Computed values

- OZn [#129]: PBE+D3(BJ) density ρ 5.024 g cm⁻³, average nearest-neighbor distance 2.010 Å, cell parameter a 3.976 Å, unit-cell edge length c 3.402 Å, mean distance between the zinc site and the 4 closest atoms 2.010 Å [experiment: OZn (P63mc): density 5.6 g/cm³ (pigment)]
- Al₂W [#139]: GGA-PBEsol density ρ 8.686 g cm⁻³, average nearest-neighbor distance 2.681 Å, cell parameter a 3.220 Å, unit-cell edge length c 8.768 Å, mean distance between the tungsten site and the 14 closest atoms 2.876 Å
- Td-WSe2 [Pmn21]: PBE+D3(BJ) density ρ 9.259 g cm⁻³, average nearest-neighbor distance 2.548 Å, cell parameter a 3.288 Å, length of lattice vector b 5.909 Å, unit-cell edge length c 12.62 Å, mean distance between the selenium site and the 3 closest atoms 2.572 Å [experiment: WSe2 (hexagonal, P63/mmc): density 9.2 g/cm³ (298 K)]
- LiTaO3 [R-3c]: GGA-PBEsol density ρ 7.443 g cm⁻³, average nearest-neighbor distance 1.968 Å, cell parameter a 5.172 Å, mean distance between the tantalum site and the 6 closest atoms 1.976 Å [experiment: a = 5.22, c = 13.763 Å (trigonal); LiTaO3 (R3c): density 7450 kg/m³ (single crystal, trigonal 3m)]
- antifluorite Li₂O, (110) in-plane biaxial strain of +1.2%: GGA-PBEsol density ρ 2.020 g cm⁻³, average nearest-neighbor distance 1.987 Å, shortest bond length from O to its first coordination sphere 1.987 Å, longest O–neighbour distance in the first coordination sphere 2.009 Å, strain perpendicular to the (110) plane -0.528 % [experiment: unstrained Li2O (Fm-3m): density 2013 kg/m³ (298 K)]
- Mn₂SeTe₃Zn₂ [#156]: GGA-PBE density ρ 6.297 g cm⁻³, average nearest-neighbor distance 2.819 Å, cell parameter a 4.039 Å, unit-cell edge length c 13.11 Å, average Zn-site bond length (first coordination sphere) 2.901 Å
- LaSbAl2O6 [R3]: GGA-PBE density ρ 6.065 g cm⁻³, average nearest-neighbor distance 1.986 Å, cell parameter a 5.409 Å, unit-cell edge length c 13.31 Å, mean distance between the aluminum site and the 6 closest atoms 1.934 Å
- O₆SW [#99]: GGA-PBEsol density ρ 5.410 g cm⁻³, average nearest-neighbor distance 1.607 Å, cell parameter a 4.849 Å, mean distance between the sulfur site and the 5 closest atoms 1.582 Å
- Hf₂O₆SnSr [#123]: GGA-PBEsol density ρ 7.986 g cm⁻³, average nearest-neighbor distance 2.214 Å, cell parameter a 5.786 Å, unit-cell edge length c 4.095 Å, mean distance between the tin site and the 12 closest atoms 2.907 Å
- Al₂BiLaO₆ [#164]: GGA-PBE density ρ 6.120 g cm⁻³, average nearest-neighbor distance 1.977 Å, cell parameter a 3.660 Å, unit-cell edge length c 11.65 Å, mean distance between the bismuth site and the 6 closest atoms 2.389 Å
- BaFSbZn [#129]: GGA-PBE density ρ 5.772 g cm⁻³, average nearest-neighbor distance 2.729 Å, cell parameter a 4.482 Å, unit-cell edge length c 9.839 Å, mean distance between the antimony site and the 4 closest atoms 2.777 Å [experiment: a = 4.438, c = 9.779 Å (293 K, diffraction)]
- BiPt₂SbY₂ [#160]: GGA-PBEsol density ρ 10.43 g cm⁻³, average nearest-neighbor distance 2.821 Å, cell parameter a 4.658 Å, unit-cell edge length c 22.84 Å, mean distance between the platinum site and the 8 closest atoms 2.853 Å
- Co₄GeSi [#187]: GGA-PBE density ρ 8.370 g cm⁻³, average nearest-neighbor distance 2.328 Å, cell parameter a 3.944 Å, unit-cell edge length c 4.956 Å, average Co-site bond length (first coordination sphere) 2.536 Å
- Pb₇Pt₄Sb [#146]: GGA-PBEsol density ρ 13.09 g cm⁻³, average nearest-neighbor distance 2.717 Å, cell parameter a 9.278 Å, unit-cell edge length c 12.01 Å, mean distance between the lead site and the 4 closest atoms 2.862 Å
- CdHg₄SeTe₄ [#160]: GGA-PBEsol density ρ 7.456 g cm⁻³, average nearest-neighbor distance 2.771 Å, cell parameter a 4.562 Å, unit-cell edge length c 55.75 Å, mean distance between the cadmium site and the 4 closest atoms 2.806 Å
- NV₂ [#141]: LDA density ρ 6.295 g cm⁻³, average nearest-neighbor distance 1.915 Å, cell parameter a 3.938 Å, unit-cell edge length c 7.885 Å, mean distance between the vanadium site and the 3 closest atoms 1.952 Å [experiment: NV2 (P-31m): density 5.99 g/cm³ (specific gravity)]